Calculated properties

Task: estimate the DFT-r2SCAN result for inverse perovskite AlCSc3.
Answer: volume 18.3 Å³ per atom

Task: estimate the PET-OMAD-S (machine-learned potential) result for orthorhombic ordered Ge0.5Si0.5O2 (space group Pmn21, #31).
Answer: volume 8.6 Å³ per atom

Q: What does DFT-PBE give for antiperovskite CGaMn3 (space group Pm-3m, #221)?
A: The volume is 11.1 Å³ per atom.
Experimentally, it has a volume of 11.83 Å³/atom (diffraction).

Task: estimate the DFT-PBEsol result for tetragonal CdLiPd6 (space group P4/mmm, #123).
Answer: volume 14.7 Å³ per atom